crystal & space group & case & lab value & method & remark & result \\
\hline
MnTe & P63/mmc & -0.5% biaxial strain in the (0001) plane & - & PBEsol & doubtful & DOS within ~0.2 eV of E_F 0.403 states/eV per atom \\
half-Heusler ScPdSb & - & under biaxial strain of +0.75% in the (110) plane & - & PBE & - & cell volume per atom 22.1 Å³/atom \\
layered LCO & #166 & under uniaxial strain of +1.5% in the [0001] direction & unstrained LiCoO2 (rhombohedral layered, R-3m): highest zone-centre phonon 595 cm⁻¹ (Raman spectroscopy) & vdW-DF-cx & without LO-TO splitting & maximum zone-center phonon frequency (no LO-TO splitting) 576 cm-1 \\
ScInN₂ & #12 & +2.25% shear deformation between [001] and [010] & - & r2SCAN & - & calculated E_g 1.87 eV \\
Sc₂LaAlO₆ & #146 & - & - & PBEsol & doubtful: it includes the strain energy of another functional's geometry & enthalpy of formation -3.36 eV/atom \\
Fe7Rh4Ni3 & Pm & on the lattice of Fe7Co4Ni3 & - & PBEsol & - & average nearest-neighbour interatomic distance 2.430 Å; ⟨d⟩ from the Rh site to its 12 NNs 2.501 Å \\
CaCu5-type lanthanum pentanickel & - & pressure: 8 GPa & LaNi5 (CaCu5 type, P6/mmm) at ambient pressure: density 8.27 g/cm³ (calculated from unit cell); LaNi5 (P6/mmm) at ambient pressure: a = 5.017, c = 3.982 Å & PBEsol & - & a 4.842 Å; length of lattice vector c 3.868 Å; mass density 9.142 g/cm3; average nearest-neighbour interatomic distance 2.455 Å; smallest first-neighbour distance of lanthanum 2.795 Å; d_max from La to its first coordination shell 3.099 Å \\
GaSBr & - & isolated sheet & - & PBE0@PBE & - & ionization potential 7.27 eV \\